First-principles data

## tetragonal SnSi6C7 (I-4m2, #119)
GFN1-xTB (tight binding) results
hole mass (harmonic mean over directions): 1.008 m_e

## B2 rhodium aluminide (Pm-3m, #221)
DFT-PBEsol results
Poisson's ratio (Hill average): 0.297
longitudinal speed of sound in a polycrystal: 6.493 km/s
transverse speed of sound in a polycrystal: 3.492 km/s
elastic Debye temperature: 491.9 K

## cubic HfPdAl (F-43m, #216)
optB88-vdW results
calculated band gap: 0.00 eV

## tetragonal PbCd2F6 (I4/mmm, #139), (001)-plane biaxial strain: +3%
DFT-PBE results
mean in-plane stress, positive in tension: 4.141 GPa

## orthorhombic WMo2ReS8 (Pmm2, #25)
GFN1-xTB (tight binding) results
remark: doubtful: it relaxed to a cell whose proportions differ from the given one's by over 8%; without LO-TO splitting
top optical phonon: 424 cm⁻¹

## hexagonal dinickel silicide
DFT-PBEsol results
volume: 10.6 Å³ per atom
experimental value: volume 10.51 Å³/atom (diffraction)

## brookite (titanium(IV) oxide), (001)-plane biaxial strain: +1%
RPBE results
mean electron mass: 1.71 electron masses
experimental value: unstrained TiO2 (anatase, I41/amd): electron mass 1 m_e (approximate)

## trigonal Mg3CdZn2Se6 (P3m1, #156)
DFT-PBE results
hole mass (harmonic mean over directions): 0.444 m_e

## hexagonal LaAgZn (P-6m2, #187)
vdW-DF results
density of states within about 0.2 eV of the Fermi level: 0.815 states/eV per atom
mean Fermi velocity: 3.880 10⁵ m/s
shear modulus (Hill average): 20.62 GPa
Young's modulus (Hill average): 54.27 GPa
elastic constant C11: 91.40 GPa
elastic constant C12: 42.60 GPa

## hexagonal tungsten(IV) sulfide (P63/mmc, #194), under uniaxial strain of -1.2% in the [11-20] direction
PBE+D3(BJ) results
lattice constant c: 12.14 Å
density: 7.953 g/cm³
mean distance to the nearest neighbour: 2.402 Å
shortest distance from W to its first shell of neighbours: 2.402 Å
longest distance from W to its first shell of neighbours: 2.411 Å
mean transverse strain: 0.198 %
experimental value: unstrained WS2 (C7, P63/mmc): a = 3.16, c = 12.3 Å; unstrained WS2 (hexagonal, P63/mmc): density 7.5 g/cm³ (298 K)

## tetragonal lanthanum oxide chloride, (001)-plane biaxial strain: +1.5%
DFT-PBEsol results
volume: 19.2 Å³ per atom
experimental value: unstrained LaOCl (P4/nmm): volume 19.46 Å³/atom (diffraction)

## In2SeS, free-standing 2D crystal
HSE06@PBE results
remark: doubtful
electron affinity: 4.51 eV